DFT results

CaC2 (space group I4/mmm), at 10 GPa; SCAN (remark: doubtful); reciprocal of the direction-averaged inverse hole effective mass 2.023 m_e
cubic rubidium sulphide, +0.8% biaxial strain in the (001) plane; PBE0@PBE; calculated electronic band gap 3.71 eV
YTiSn (space group P4/nmm), on the lattice of YTiGe; DFT (r2SCAN) (remark: doubtful: the average over energy may be far from the value at the Fermi level itself, and can even change the other way); N(E) within ~0.2 eV of E_F 0.958 states/eV per atom
2H-zinc sulphide, started as wurtzite; HSE03; calculated min. direct gap 3.312 eV [measured: band gap 3.91 eV (2H, 2 K, gap at Gamma)]
zircon-type YAsO4 (space group I41/amd); DFT-PBEsol; C33 318.5 GPa; C44 62.08 GPa; isotropic Poisson ratio (VRH) 0.318; longitudinal wave velocity of the polycrystalline aggregate 6.637 km s⁻¹; v_t (polycrystal) 3.430 km s⁻¹; Debye temperature derived from elastic moduli 485.0 K
3R-copper indium oxide; DFT-PBE; volume 14.2 Å3/atom [measured: volume 13.60 Å³/atom (diffraction)]
TiRuPtSi2 (space group I-4m2); DFT-PBEsol; bulk elastic modulus 200 GPa
CdPbSe2 (space group P-4m2); PET-MAD-S 1.6 (machine-learned potential) (remark: without LO-TO splitting); highest optical phonon frequency at Γ 155 1/cm